Calculated properties

We ran HSE06 on orthorhombic AgSbSe (Pnma, no. 62) and found that its computed band gap is 0.68 eV.

We ran HSE06 on tetragonal GaInLiNaS4 (I-4, no. 82) and found that its computed band gap is 3.65 eV.

When tetragonal Pd4Pt3Fe8Mn (P4mm, no. 99) is calculated with HSE06, the computed band gap is 0.00 eV.

In the lab, AgGaS2 (I-42d) shows a band gap of 2.7 eV. We ran GW (G0W0@HSE06) on tetragonal silver gallium disulfide and found that its computed band gap is 2.57 eV.

We ran PBEsol on trigonal LaSiTe3 (P-31m, no. 162) and found that its computed band gap is 0.89 eV.

We ran r²SCAN on tetragonal PtSnS4 (P-4m2, no. 115) and found that its computed band gap is 1.58 eV.

We ran HSE06+D3 on orthorhombic CBr2Se4 (Pna2_1, no. 33) and found that its computed band gap is 2.47 eV.

We ran HSE06 on Mn3Ir2PdNi6 (Pmm2) and found that its computed band gap is 0.00 eV.

When orthorhombic SnGa4Sb2Te (Fmm2, no. 42) (ordered, space group I-42m) is calculated with r²SCAN, the computed band gap is 0.36 eV.

When AgCuCl6 (R-3) is calculated with PBEsol, the computed band gap is 0.00 eV.

When unstrained PbSe0.5S0.5 (alloy, Fm-3m) is measured, the band gap is 0.33 eV (300 K). When tetragonal ordered PbSe0.5S0.5 (P4/mmm, no. 123) (strained +3% in shear between [001] and [110]) is calculated with HSE06, the computed band gap is 0.62 eV.

We ran r²SCAN on tetragonal Hg2Pb3S3Te2 (I-4m2, no. 119) (lattice fixed to that of Cd3Hg2S3Te2) and found that its computed band gap is 0.54 eV.

We ran evGW0@r2SCAN on monoclinic CdAg2GeTe3Se (Cm, no. 8) and found that its computed band gap is 0.35 eV.

When L12 Ni3Pt ((111)-plane biaxial strain: +2%) is calculated with PBEsol+DMFT, the computed band gap is 0.00 eV.

Measurements on InTi2N (P63/mmc) find a band gap of 0 eV (Cr2AlC type, a metal, no gap). When hexagonal InTi2N (P6_3/mmc, no. 194) is calculated with r2SCAN-L, the computed band gap is 0.00 eV.

We ran GW (G0W0@r2SCAN) on monoclinic Bi2CuLiSe4 (P2/m, no. 10) and found that its computed band gap is 0.16 eV.

As measured, MgSb2O6 (P42/mnm) has an optical gap of 4.3 eV (powder, optical). We ran rSCAN on MgSb2O6 (P-31m) and found that its computed band gap is 3.04 eV.

We ran PBEsol on orthorhombic Al2Cu2AgRh3 (Pmmm, no. 47) and found that its computed band gap is 0.00 eV.

We ran HSE06 on rhombohedral PbSb3 (R-3m, no. 166) and found that its computed band gap is 0.00 eV.

We ran PBEsol+D3(BJ) on monoclinic aluminium monotelluride (AlTe) (C2/m, no. 12) (lattice fixed to that of GaTe) and found that its computed band gap is 0.84 eV.

When tetragonal Al3Ru4W (I4/mmm, no. 139) is calculated with HSE06, the computed band gap is 0.00 eV.

We ran HSE06@PBE on cubic hafnium oxysulfide (HfOS) (P2_13, no. 198) and found that its computed band gap is 4.10 eV.

When CdHg2SSe2 (Imm2) is calculated with PBEsol, the computed band gap is 0.00 eV.

When trigonal Nb2WS2Se2Te2 (P3m1, no. 156) is calculated with HISS, the computed band gap is 0.00 eV.